Calculations on orthorhombic tridymite (silica) (#20) (uniaxial [100] strain of -0.8%) with non-SCC DFTB (tight binding) (remark: without LO-TO splitting) yield a highest phonon wavenumber at q = 0 (without LO–TO splitting) of 1241 cm⁻¹. Experiment gives unstrained SiO2 (P42/mnm) a highest zone-centre phonon of 966.2 cm⁻¹ (Raman).

Calculations on BaSrScTaO6 (P4/nmm) with r2SCAN0 yield a calculated bandgap of 5.82 eV.

With PBE, we obtain for Mg2TiGeO6 (R3) a D$_{calc}$ of 4.268 g/cm^3, a ⟨d$_{NN}$⟩ of 1.917 angstrom, a length of lattice vector a of 5.064 angstrom, a lattice parameter c of 13.94 angstrom and an avg. NN distance at the Ti site (6 neighbors) of 1.992 angstrom.

With PET-OMat-S (machine-learned potential), we obtain for Ta4NbC5 (R-3m) a bulk elastic modulus of 310 GPa.

With MACE-MPA-0 (machine-learned potential), we obtain for MgPbSn2O6 (P4/mmm) a formation energy of -1.57 eV per atom.

Calculations on InAl$_{2}$As$_{3}$ (#119) with LDA yield a bulk elastic modulus of 70 GPa.

Calculations on a sheet of MoSSe (+2.4% uniaxial strain along a shortest lattice vector) with GFN1-xTB (tight binding) yield a calculated bandgap of 1.09 eV.

Calculations on Co2Pt5IrSi8 (Cm) with MACE-MPA-0 (machine-learned potential) yield a polycrystalline shear modulus in the Voigt-Reuss-Hill approximation of 82.27 GPa, a VRH-averaged elastic modulus E of 216.8 GPa, a ν$_{H}$ of 0.317, a polycrystalline longitudinal sound velocity of 5.298 km s⁻¹, an isotropic aggregate V$_{S}$ of 2.740 km s⁻¹ and a Debye temperature (elastic) of 376.2 K.